First-principles data

[vdW-DF3-opt2] AuHf (P4/nmm): cell volume per atom = 19.1 Å³ per atom
[QSGW with the vertex] chalcopyrite AlAgTe2, on the r2SCAN+rVV10 structure: theoretical minimum direct band gap = 2.45 eV; vs experiment: band gap = 2.27 eV (chalcopyrite, direct)
[vdW-DF2] Sr2Bi2O5 (Pnma): cell volume per atom = 20.6 Å³ per atom
[optB86b-vdW] α-Li2O: formation energy = -1.96 eV atom⁻¹; vs experiment: formation enthalpy = -142.4 kcal/mol (fluorite type, 298 K)
[rVV10] B1 RbCl: G_iso = 8.83 GPa, E (polycrystalline average) = 23.0 GPa, ν_iso = 0.300, c11 = 47.8 GPa, c12 = 4.8 GPa, c13 = 4.8 GPa; vs experiment: shear modulus = 7.69 GPa (rock salt, 300 K, Hill average of single-crystal elastic constants, resonance), Young's modulus = 21 GPa (cubic, polycrystal, 293 K), Poisson's ratio = 0.297 (rock salt, 295 K, Hill average from single-crystal stiffnesses, ultrasonic pulse), C11 = 36.45 GPa (rock salt, single crystal), C12 = 6.45 GPa (300 K)
[hybrid DFT (HSE06)] AlCl3 (C2/m): theoretical minimum direct band gap = 7.02 eV
[G0W0 from PBE] Sr2Si5N8 (Pmn21), on the r2SCAN structure: theoretical VBM–CBM gap = 4.87 eV; vs experiment: band gap = 4.68 eV (orthorhombic, powder, diffuse reflection spectroscopy)
[DFT (r2SCAN)] Na2Ti3O7 (P21/m) (remark: the highest of several in any direction): LO phonon frequency at Γ = 953 cm-1